Calculated properties

hexagonal Ti₃InN₂ [P6₃/mmc, no. 194] / DFT (LDA) / density of states within about 0.4 eV of the Fermi level: 0.528 states/eV per atom
zinc-blende GaN [F-43m], +1.2% biaxial strain in the (110) plane / Stillinger-Weber (force field) / energy relative to the unstrained cell: 4.012 meV/atom / mean in-plane stress, positive in tension: 4.628 GPa
trigonal MoSiGe [P3₂12, no. 153], pressure: 3 GPa / PET-OMat-S+D3(BJ) (machine-learned potential) (remark: without LO-TO splitting) / top optical phonon: 376 cm⁻¹
orthorhombic Mo₅Al [Cmmm, no. 65] / DFT (r2SCAN) / electron-phonon coupling constant λ: 0.715 / electrons' mean free path at 300 K: 2.880 nm
monoclinic BaTeO₃ [P2₁/m, no. 11] / HISS / theoretical band gap: 4.32 eV [observed: band gap = 3.7 eV (powder, diffuse reflectance)]
rhombohedral Al₄P₃As [R3̄m, no. 166] / DFT (r2SCAN) / density of states within about 0.2 eV of the Fermi level: 0.246 states/eV per atom / shear modulus (Hill average): 63.48 GPa / Young's modulus (Hill average): 158.1 GPa / elastic constant C11: 190.0 GPa / elastic constant C12: 62.65 GPa / elastic constant C13: 60.57 GPa
trigonal Fe₂CoIr₆ [P3̄1m, no. 162], +4.5% (0001) biaxial strain, out-of-plane dimension fixed / DFT (r2SCAN) / lowest optical phonon at the zone centre (negative if imaginary): 17.44 cm⁻¹
tetragonal Sc₃Ru₂Al [P4/mmm, no. 123] / PBEsol+DMFT / largest lasting moment of a d shell in the paramagnet: 0.047 μB / largest instantaneous moment of a d shell: 1.437 μB / mass enhancement of the quasiparticles: 1.048
monoclinic In₂SnI₄ [C2/m, no. 12], pressure: 1.5 GPa / DFT (PBEsol) / density: 5.894 g/cm³ / mean distance to the nearest neighbour: 3.130 Å / shortest distance from I to its first shell of neighbours: 3.089 Å / longest distance from I to its first shell of neighbours: 3.718 Å / change in volume: -19.51 %
tetragonal Be₄CdTe₅ [I4̄m2, no. 119], ε_[001] = -0.8%, uniaxial / hybrid DFT (HSE06) / theoretical smallest direct gap: 2.442 eV / energy relative to the unstrained cell: 0.344 meV/atom / uniaxial stress, positive in tension: -0.556 GPa
CuAlSTe [I212121] / DFT (PBEsol) / elastic Debye temperature: 294.1 K
Cs2CdZnF6 [Fm-3m] / DFT (r2SCAN) / theoretical band gap: 4.26 eV